DFT results

Within HSE06@PBE, monoclinic Ge3N8Si3 in No. 5 ([010], [001] shear strain component = +4.5%) is found to have a computed smallest valence-to-conduction band gap at the same k-point of 4.624 eV. Within GGA-PBE, orthorhombic PbSSeSn in No. 25 is found to have a formation energy of -0.48 eV atom⁻¹. Within LDA, trigonal lead calcium iodide (Pb2CaI6) in No. 156 ((0001) plane strained biaxially by +1.5%) is found to have a mean atomic volume of 39.3 Å³ per atom. cubic CaF3K was studied in RPBE, where its mean atomic volume equals 18.8 Å³ per atom. Within r²SCAN, PbSb2O6 in P-31m (+1.6% biaxial strain in the (10-10) plane) (remark: without LO-TO splitting) is found to have a highest-frequency Γ mode without LO–TO splitting of 652 cm^-1. Within GGA-PBE, tetragonal barium strontium hafnium oxide (BaSrHf2O6) in No. 123 ((001) plane strained biaxially by -1%) (remark: doubtful) is found to have an orientationally averaged effective hole mass (harmonic average) of 1.259 m_e. In the lab, unstrained AlFe (Pm-3m) shows a volume of 12.32 Å³/atom (diffraction). Within MEAM (force field), B2 AlFe ((001) plane strained biaxially by +1.2%) is found to have a mean atomic volume of 12.5 Å³ per atom. tetragonal iron silicide (FeSi2) in No. 123 (-1.5% strain applied along the [100] axis) was studied in GGA-PBE, where its lowest Γ-point phonon frequency excluding acoustic modes (imaginary reported as negative) equals 223.3 cm^-1. Within GGA-PBE, Nb3Mo3PtAl in Pmm2 (-3% uniaxial strain along [100]) is found to have a near-Fermi-level density of states (DOS, window half-width ≈ 0.2 eV) of 1.119 states/eV per atom. Within r²SCAN, monoclinic Br7IPb4 in No. 8 is found to have a mean Pb-site bond distance (CN = 6) of 3.067 Å. Within r²SCAN, ZrTiO4 in Pmmn is found to have a mean atomic volume of 10.6 Å³ per atom. rhombohedral indium aluminum oxide (InAlO3) in No. 161 was studied in GGA-PBE, where its formation energy equals -2.20 eV atom⁻¹. Within PET-OMAD-S (machine-learned potential), hexagonal Al6GeSi in No. 187 is found to have a mean atomic volume of 16.1 Å³ per atom. Within GGA-PBEsol, LiScS2 in P-6m2 (remark: without LO-TO splitting) is found to have a highest-frequency Γ mode without LO–TO splitting of 353 cm^-1. Within HSE06@PBE, trigonal Bi6SeTe5 in No. 156 (remark: doubtful: the k-points may have missed a band edge, or a crossing of bands) is found to have a computed energy gap of 0.15 eV. Within PET-MAD-S 1.6 (machine-learned potential), trigonal Ba2NbSbTe6 in No. 164 is found to have a C11 of 47.01 GPa, a C12 of 28.97 GPa, a C13 of 11.09 GPa, a C33 of 20.15 GPa and a C44 of -8.14 GPa. monoclinic magnesium zinc chloride (MgZnCl4) in No. 10 was studied in PET-OMat-S+D3(BJ) (machine-learned potential) (remark: without LO-TO splitting), where its highest-frequency Γ mode without LO–TO splitting equals 331 cm^-1. monoclinic LuO7ScSi2 in No. 5 was studied in MACE-MPA-0 (machine-learned potential), where its formation energy equals -3.39 eV atom⁻¹. Within MACE-MPA-0 (machine-learned potential), orthorhombic ruthenium iridium oxide (RuIrO4) in No. 65 ((010) plane strained biaxially by -0.8%) is found to have a mean atomic volume of 10.9 Å³ per atom. In experiments on AgBr (Fm-3m), the highest zone-centre phonon is 79 cm⁻¹ (290 K, far-infrared reflection). Within WC, rocksalt AgBr in No. 225 (remark: without LO-TO splitting) is found to have a highest-frequency Γ mode without LO–TO splitting of 90 cm^-1. rhombohedral strontium tungsten oxide (Sr3WO6) in No. 148 (in the Ca3WO6 lattice) was studied in rSCAN, where its computed energy gap equals 3.90 eV. Within r²SCAN, monoclinic O5Sb2 in No. 14 (pressurized to 10 GPa) is found to have a distance from Sb to its farthest first-shell neighbor of 2.111 Å and a relative volume change of -5.585 %. Within GGA-PBEsol, hexagonal BaGeO3 in No. 186 is found to have a computed smallest valence-to-conduction band gap at the same k-point of 3.605 eV. Within GGA-PBE, cubic Ti-Pt-Al compound TiPtAl2 in No. 225 (+1% strain along [110], no Poisson relaxation) is found to have a mean distance to the closest neighbouring atom of 2.702 Å, a shortest Al nearest-neighbour distance of 2.700 Å and a distance from Al to its farthest first-shell neighbor of 2.724 Å.